* AlGaB4N6 [Pm], Zn substituting for B (site 1 of 4), 1 in 8: r2SCAN cell length a 4.897 Å, unit cell dimension b 2.832 Å, cell length c 6.899 Å, ⟨d⟩ from the doped site to its 4 NNs 1.902 Å, relative change in mean atomic volume 5.976 %
* tetragonal rutile VO2, chromium substitutional on vanadium, sublattice concentration 1/8: PBEsol cell length a 4.526 Å, cell length c 2.812 Å, ⟨d⟩ from the doped site to its 6 NNs 1.923 Å, relative change in mean atomic volume -0.278 %
* Ni2CoFeB4 [Pm], aluminum substitutional on iron, sublattice concentration 1/4: LDA cell length a 3.874 Å, unit cell dimension b 2.955 Å, cell length c 5.324 Å, ⟨d⟩ from the doped site to its 7 NNs 2.186 Å, relative change in mean atomic volume 1.667 %
* orthorhombic Ni2Ge: PBE cell length a 5.158 Å, unit cell dimension b 3.839 Å, cell length c 7.274 Å
* ordered Sc0.5In0.5N [R-3m], (0001) biaxial strain ε = +2% (a {111} plane of the underlying cubic structure): PBE cell length a 3.351 Å, cell length c 15.56 Å
* SnC [P3m1]: PBE cell length a 3.585 Å, cell length c 9.118 Å, ρ_calc 6.417 g/cm³, mean nearest-neighbour (NN) spacing 1.992 Å, shortest interatomic distance d_min 1.551 Å
* SnZnNa2O4 [C2/m]: PBE cell length a 11.06 Å, unit cell dimension b 3.183 Å, cell length c 5.506 Å, ρ_calc 5.114 g/cm³, mean nearest-neighbour (NN) spacing 2.193 Å, average distance from Sn to its 6 nearest neighbors 2.127 Å
* Ge5Sn [I-4m2]: PBE cell length a 4.178 Å, cell length c 17.80 Å
* CuSrO2 [Cmcm]: PBEsol cell length a 3.578 Å, unit cell dimension b 16.00 Å, cell length c 3.917 Å; vs experimental value: a = 3.58, b = 16.33, c = 3.92 Å (on the paper's own axes)
* VMoS4 [P-6m2], bromine substitutional on sulfur (next to 3 V), sublattice concentration 1/16: PBE+D3(BJ) cell length a 3.146 Å, cell length c 11.97 Å, ⟨d⟩ from the doped site to its 3 NNs 2.539 Å, relative change in mean atomic volume 1.428 %
* Li2MnNiO4 [I-4m2]: PBE cell length a 4.056 Å, cell length c 8.310 Å
* NbTa5N6 [Pmm2], carbon substitutional on nitrogen (site 3 of 4), sublattice concentration 1/12: r2SCAN cell length a 2.950 Å, unit cell dimension b 8.654 Å, cell length c 5.112 Å, ⟨d⟩ from the doped site to its 6 NNs 2.224 Å, relative change in mean atomic volume 0.486 %
* PbGe [F-43m]: r2SCAN cell length a 6.345 Å
* NaLiSn4As4 [P-1], Sb substituting for Sn (site 1 of 2), 1 in 12: r2SCAN cell length a 4.006 Å, unit cell dimension b 6.958 Å, cell length c 9.275 Å, ⟨d⟩ from the doped site to its 3 NNs 2.671 Å, relative change in mean atomic volume 0.083 %
* cubic SnSrO3, bismuth substitutional on tin, sublattice concentration 1/8: PBE cell length a 4.146 Å, ⟨d⟩ from the doped site to its 6 NNs 2.128 Å, relative change in mean atomic volume 2.777 %
* NiRu [P4/mmm]: PBE cell length a 2.594 Å, cell length c 3.680 Å, ρ_calc 10.71 g/cm³, mean nearest-neighbour (NN) spacing 2.594 Å, shortest interatomic distance d_min 2.594 Å
* Li [Im-3m]: PBEsol cell length a 3.426 Å; vs experimental value: a = 3.509 Å (298 K, isotopically 7Li)
* Cr2CdS4 [I41/amd], aluminum substitutional on cadmium, sublattice concentration 1/4: PBE cell length a 7.241 Å, cell length c 10.24 Å, ⟨d⟩ from the doped site to its 4 NNs 2.322 Å, relative change in mean atomic volume -2.199 %
* Na5AgF6 [P2/m]: PBE cell length a 5.837 Å, unit cell dimension b 3.344 Å, cell length c 8.300 Å
* ordered Cd0.6Hg0.4Te [Cm], chlorine substitutional on tellurium (site 4 of 5), sublattice concentration 1/15: PBE cell length a 8.169 Å, unit cell dimension b 4.714 Å, cell length c 19.40 Å, ⟨d⟩ from the doped site to its 4 NNs 3.116 Å, relative change in mean atomic volume 1.195 %
* chalcopyrite CdSiAs2 [I-42d]: r2SCAN cell length a 5.920 Å, cell length c 10.94 Å, ρ_calc 5.029 g/cm³, mean nearest-neighbour (NN) spacing 2.437 Å, average distance from Cd to its 4 nearest neighbors 2.650 Å; vs experimental value: a = 5.884, c = 10.882 Å (chalcopyrite, 298 K), density = 5.12 g/cm³ (chalcopyrite, 298 K, X-ray)
* SnPb2S2Se [P3m1], ε_biaxial = +1%, strain plane (0001): PBE cell length a 4.303 Å, cell length c 10.34 Å
* Ge5Si [P63mc], manganese substitutional on silicon, sublattice concentration 1/6: PBE cell length a 4.032 Å, cell length c 19.89 Å, ⟨d⟩ from the doped site to its 4 NNs 2.448 Å, relative change in mean atomic volume 0.140 %
* Ag3KSe2 [C2/m]: PBE cell length a 16.70 Å, unit cell dimension b 4.422 Å, cell length c 8.949 Å, ρ_calc 5.788 g/cm³, mean nearest-neighbour (NN) spacing 2.770 Å, ∠(a, c) of the conventional cell 115.3 degrees; vs experimental value: a = 16.61, b = 4.384, c = 8.759 Å (crystal structure determination, on the paper's own axes)